Formula	Symmetry	Case	Functional	Remark	Result	expt.
trigonal AlIn5P5Sb	P3m1, #156	+1% axial strain in the [1-100] direction	r2SCAN meta-GGA	-	average strain perpendicular to the loading direction -0.297 %	-
orthorhombic MoW2Ta3	Cmmm, #65	+1% (100) biaxial strain	r2SCAN meta-GGA	-	a 4.515 angstrom; unit-cell parameter b 13.80 angstrom; unit cell dimension c 6.509 angstrom; volumetric mass density 16.48 g/cm3; mean nearest-neighbour (NN) spacing 2.781 angstrom; shortest bond length from W to its first coordination sphere 2.781 angstrom	-
cubic SiS2	Pa-3, #205	-	HSE06+D3(BJ)	doubtful: it includes the strain energy of another functional's geometry	energy relative to the P6322 phase 90.80 meV atom⁻¹	-
monoclinic Zr2HfCu2S8	C2/m, #12	-	r2SCAN meta-GGA	-	DOS within ~0.4 eV of E_F 0.370 states/eV per atom	-
hexagonal NiFeAs	P-62m, #189	120° spin configuration	DFT (PBEsol)	-	mean nearest-neighbour (NN) spacing 2.313 angstrom	-
BaYCu2Sn2	P-3m1	on the lattice of BaYCu2Pb2	r2SCAN meta-GGA	-	DOS within ~0.2 eV of E_F 0.418 states/eV per atom	-
orthorhombic AlCo2Nb2	Immm, #71	-	DFT (PBEsol)	without LO-TO splitting	highest-frequency Γ mode without LO–TO splitting 434 cm^-1	-
monoclinic Se	C2/c, #15	-	rev-vdW-DF2	-	V/N 29.1 A^3/atom	Se (P21/c): volume 29.25 Å³/atom (150 K, diffraction)
ScCoC	P42/mmc	spins alternating (110) planes	DFT (PBEsol)	doubtful	largest single-site spin moment (m_max) 0.441 μB	-
triclinic C10H12P2O4	P-1, #2	-	r2SCAN+D3(BJ)-ATM	-	theoretical direct band gap 3.955 eV	-
HfPt2S2Se4	P3m1	at 1.5 GPa	HSE06+D3	-	theoretical direct band gap 1.365 eV	-
rhombohedral Cd3HgSe2Te2	R3m, #160	-3% (10-10) biaxial strain	r2SCAN meta-GGA	-	V/N 31.2 A^3/atom	-
tetragonal Pt2Si	-	+1.2% (100) biaxial strain	SCAN+rVV10	-	V/N 15.0 A^3/atom	unstrained Pt2Si (I4/mmm): volume 15.49 Å³/atom (diffraction)
rhombohedral ZrKS2	R-3m, #166	-	r2SCAN meta-GGA	-	V/N 22.5 A^3/atom	-
rhombohedral VB3	R-3m, #166	-1.6% axial strain in the [1-100] direction	DFT (PBEsol)	-	DOS within ~0.2 eV of E_F 0.160 states/eV per atom; energy difference ΔE with respect to the unstrained lattice 3.460 meV atom⁻¹; longitudinal stress in uniaxial tension (+) or compression (−) -9.083 GPa	-
trigonal HfBaAs2O8	P-3m1, #164	-	DD-r2SCANH	-	theoretical direct band gap 7.583 eV	-
monoclinic Ba2Si3O8	P21, #4	under biaxial strain of +1.5% in the (001) plane, other dimensions fixed	r2SCAN+D3(BJ)-ATM	without LO-TO splitting	highest-frequency Γ mode without LO–TO splitting 1160 cm^-1	-
tetragonal CuNb3	P4/nmm, #129	-	HSE06 hybrid DFT	-	V/N 16.5 A^3/atom	-
trigonal AlGa7Te2Se6	P3m1, #156	+2% axial strain in the [1-100] direction	rev-vdW-DF2	-	energy difference ΔE with respect to the unstrained lattice 2.209 meV atom⁻¹; longitudinal stress in uniaxial tension (+) or compression (−) 1.500 GPa	-
Ga3BNAs3	Cm	-	r2SCAN meta-GGA	-	DOS within ~0.2 eV of E_F 0.056 states/eV per atom	-
rhombohedral BiSnAu	R-3m, #166	-	r2SCAN meta-GGA	doubtful: it includes the strain energy of another functional's geometry	formation energy 0.05 eV/atom	-
monoclinic Ge5SiC4	Cm, #8	-	r2SCAN meta-GGA	-	DOS within ~0.2 eV of E_F 0.185 states/eV per atom	-
rhombohedral NiPt3S8	R-3m, #166	+1.6% (10-10) biaxial strain	HSE06+D3	-	unit cell dimension c 16.90 angstrom; volumetric mass density 6.329 g/cm3; mean nearest-neighbour (NN) spacing 2.307 angstrom; shortest bond length from S to its first coordination sphere 2.263 angstrom; maximum distance from S to its first-shell neighbors 2.374 angstrom; out-of-plane strain normal to (10-10) -0.548 %	-
monoclinic Ag6Ge2O7	P21, #4	+2% axial strain in the [001] direction	HISS	-	theoretical direct band gap 2.157 eV	-